First-principles data

Q: What does DFT-PBEsol give for a TaVO₅(010) slab in P2₁/m, #11 (3.7-Å-thick slab)?
A: The ionisation energy is 6.9 eV.

Task: estimate the DFT (r2SCAN) result for the (001) surface of TiO2 in Pnma (4.5 Å film).
Answer: ionisation energy 6.7 eV
In experiments on TiO2 (P42/mnm), the ionisation energy is 7.36 eV (single crystal, (001) face, photoelectron spectroscopy).

Q: What does PBEsol+D3 give for the (110) surface of Li2SiO3 in Cmc21 (9.3 Å film)?
A: The ionisation energy is 5.7 eV.

Task: estimate the hybrid DFT (HSE06) result for the (11-20) surface of K2PtSi2 in P-3m1 (8.6 Å film).
Answer: ionisation energy 3.7 eV

Task: estimate the DFT-PBEsol result for the (010) surface of Hg2Zn3S4Se in Imm2 (4.0 Å film).
Answer: ionisation energy 5.4 eV

Q: What does DFT-PBEsol give for a sheet of W2MoS3Se3 (remark: doubtful)?
A: The ionisation energy is 5.4 eV.

Q: What does DFT-PBE give for a wurtzite cadmium selenide(112̄0) slab (4.3-Å-thick slab)?
A: The ionisation energy is 5.8 eV.
As measured, CdSe (wurtzite, P63mc) has an ionisation energy of 6.5 eV.

Task: estimate the DFT-PBE result for an In₄AlP₃As₂(112̄0) slab in R3m, #160 (8.3-Å-thick slab).
Answer: ionisation energy 5.2 eV

Q: What does PW91 give for an In₂GaAl₂As₅(010) slab in Cm, #8 (6.2-Å-thick slab)?
A: The ionisation energy is 5.1 eV.

Task: estimate the DFT-PBE result for a MgLa₂TiO₆(112̄0) slab in R3̄, #148 (11.1-Å-thick slab).
Answer: ionisation energy 6.0 eV

Q: What does DFT-PBEsol give for a Ca₃In₂As₄(001) slab in Pnnm, #58 (8.7-Å-thick slab)?
A: The ionisation energy is 4.1 eV.

Task: estimate the hybrid DFT (HSE06) result for a thallium(I) iodide(001) slab in Fm3̄m, #225 (10.7-Å-thick slab).
Answer: ionisation energy 5.9 eV
Experimentally, TlI (Cmcm) has an ionisation energy of 5.6 eV (p-type).

Task: estimate the rev-vdW-DF2 result for an AlBN₂(112̄0) slab in R3m, #160 (4.3-Å-thick slab).
Answer: ionisation energy 5.0 eV

Q: What does DFT-PBEsol give for a w-boron nitride(112̄0) slab in P6₃mc, #186 (7.7-Å-thick slab)?
A: The ionisation energy is 6.7 eV.

Q: What does DFT (LDA) give for a nanosheet of WMoS₂Te₂ in Cm, #8 (1-layer slab)?
A: The ionisation energy is 5.4 eV.

Q: What does DFT-PBE give for a rock-salt cesium chloride(001) slab in Fm3̄m, #225 (7.1-Å-thick slab)?
A: The ionisation energy is 5.8 eV.
Experimentally, CsCl (Pm-3m) has an ionisation energy of 7.71 eV (photoelectric threshold).

Task: estimate the DFT-PBE result for the (11-20) surface of InGaAs2 in P3m1 (4.2 Å film).
Answer: ionisation energy 5.4 eV

Task: estimate the hybrid DFT (HSE06) result for the (001) face of reidite (zirconium silicate) in I4₁/a, #88 (13.3-Å-thick slab).
Answer: ionisation energy 8.6 eV

Task: estimate the DFT (LDA) result for a sheet of SnGe3S2Se2 in Pm (1 layer) (remark: doubtful).
Answer: ionisation energy 5.1 eV

Q: What does PBE+D3(BJ) give for a nanosheet of W₂S₃Se in Pm, #6 (1-layer slab) (remark: doubtful)?
A: The ionisation energy is 5.3 eV.

Q: What does DFT-PBE give for a nanosheet of WMoO₄ in Cm, #8 (2 monolayers)?
A: The ionisation energy is 6.4 eV.

Q: What does DFT (LDA) give for a nanosheet of titanium trisulfide?
A: The ionisation energy is 5.5 eV.

Task: estimate the DFT-PBEsol result for the (11-20) surface of Li2ClBr in P3m1 (16.0 Å film).
Answer: ionisation energy 7.2 eV

Q: What does DFT-PBEsol give for a Na₄H₃F(110) slab in P4/mmm, #123 (7.1-Å-thick slab)?
A: The ionisation energy is 4.2 eV.

Q: What does DFT-PBE give for a monoclinic zirconium dioxide(010) slab (10.4-Å-thick slab)?
A: The ionisation energy is 3.6 eV.

Task: estimate the DFT (r2SCAN) result for a tin dioxide(0001) slab in P3₁21, #152 (8.3-Å-thick slab).
Answer: ionisation energy 7.7 eV
Experimentally, SnO2 (P42/mnm) has an ionisation energy of 8.6 eV.

Task: estimate the RPBE result for an In₄GaAs₅(010) slab in Imm2, #44 (10.8-Å-thick slab).
Answer: ionisation energy 4.8 eV

Q: What does DFT-PBE give for a Zn₅S₂Se₂Te(100) slab in I4̄m2, #119 (8.1-Å-thick slab)?
A: The ionisation energy is 5.3 eV.

Q: What does PBE+D3(BJ) give for a nanosheet of Sb₂SSeTe in R3m, #160 (3 monolayers) (remark: doubtful)?
A: The ionisation energy is 4.7 eV.

Task: estimate the DFT (LDA) result for a SnGe₅(001) slab in C2/m, #12 (10.7-Å-thick slab passivated with hydrogen).
Answer: ionisation energy 4.7 eV

Task: estimate the DFT (r2SCAN) result for a zinc-blende gallium phosphide(110) slab (21.1-Å-thick slab).
Answer: ionisation energy 5.6 eV
In the lab, the (110) surface of GaP (F-43m) shows an ionisation energy of 5.95 eV ((110) face).

Q: What does DFT-PBEsol give for a β-TaNO(010) slab (10.1-Å-thick slab)?
A: The ionisation energy is 3.2 eV.